Calculated properties

Q: What does r2SCAN meta-GGA give for PaNiAsN in P4/nmm (remark: the magnetic order is undecided)?
A: The net moment is 0.00 μB per atom.

Task: estimate the GGA-PBE result for H3MoO3 in P1.
Answer: net moment 0.00 μB per atom

Q: What does GGA-PBE give for copper indium telluride in Pna21?
A: The net moment is 0.00 μB per atom.

Q: What does r2SCAN meta-GGA give for Co4CuY in Cmmm?
A: The net moment is 1.00 μB per atom.

Q: What does r2SCAN meta-GGA give for cesium strontium chloride in Cmcm?
A: The net moment is 0.00 μB per atom.

Task: estimate the r2SCAN meta-GGA result for chromium dioxide in I4/m.
Answer: net moment 0.67 μB per atom
In experiments on CrO2 (P42/mnm), the saturation moment per atom is 0.63 μB (powder, 5 K, SQUID magnetometry).

Task: estimate the r2SCAN meta-GGA result for AsCuMg in R3.
Answer: net moment 0.00 μB per atom

Q: What does r2SCAN+rVV10 give for Li3CrTcO5 in P1?
A: The net moment is 0.00 μB per atom.

Task: estimate the r2SCAN meta-GGA result for Na3Nb5O10 in C2.
Answer: net moment 0.00 μB per atom

Task: estimate the r2SCAN meta-GGA result for SiTaTc2 in Fm-3m.
Answer: net moment 0.00 μB per atom

Task: estimate the r2SCAN+rVV10 result for BKLi2N2 in I4/mmm.
Answer: net moment 0.00 μB per atom

Q: What does r2SCAN meta-GGA give for K2O6TaW in I4/mmm?
A: The net moment is 0.00 μB per atom.